## cubic perovskite Cl3CsPb
LDA results
mean atomic volume: 33.3 Å³ per atom
measured: volume 35.22 Å³/atom (diffraction)

## ordered Si0.5Ge0.5 [P21/m, monoclinic], +2% biaxial strain in the (001) plane, other dimensions held
r2SCAN results
lowest optical phonon frequency at Γ (imaginary shown as negative): 91.48 cm-1

## AlCNZr [P4/mmm, tetragonal], +1.5% biaxial strain in the (001) plane, other dimensions held
PET-OMAD-S (machine-learned potential) results
strain energy per atom: 8.972 meV atom⁻¹
mean biaxial stress (tension positive): 8.235 GPa

## ordered Ba0.5Sr0.5ZrO3 [P4/mmm, tetragonal]
SCAN results
calculated lowest direct bandgap: 4.054 eV

## ordered GeS0.6Se1.4 [P3m1, trigonal]
rev-vdW-DF2 results
remark: doubtful
c-axis length: 30.07 angstrom

## SrAl2ZrO6 [Imm2], -0.8% biaxial strain in the (001) plane
RPBE results
remark: doubtful
reciprocal of the direction-averaged inverse hole effective mass: 1.311 m0

## CaHMgN [I41md, tetragonal], +1.5% biaxial strain in the (100) plane, other dimensions held
GLLB-SC results
calculated energy gap: 3.75 eV

## CuZnNI [R3m]
r2SCAN results
mean atomic volume: 17.0 Å³ per atom

## SiTa2 [I4/mcm, tetragonal], +2% biaxial strain in the (100) plane
PBE results
remark: without LO-TO splitting
maximum zone-center phonon frequency (no LO-TO splitting): 400 cm-1

## Ca2CuO4Sb [P4/mmm, tetragonal], at 20 GPa
PBEsol results
density of states within about 0.2 eV of the Fermi energy: 0.170 states/eV per atom

## Mg2Zn2SeTe3 [Fmm2]
r2SCAN results
unit cell dimension a: 8.664 angstrom
lattice parameter b: 8.724 angstrom
c-axis length: 12.41 angstrom
mass per unit volume: 4.541 g/cm³
⟨d_NN⟩: 2.583 angstrom
smallest first-neighbour distance of zinc: 2.509 angstrom

## Ag [R-3m, rhombohedral]
PBEsol results
remark: without LO-TO splitting
maximum zone-center phonon frequency (no LO-TO splitting): 152 cm-1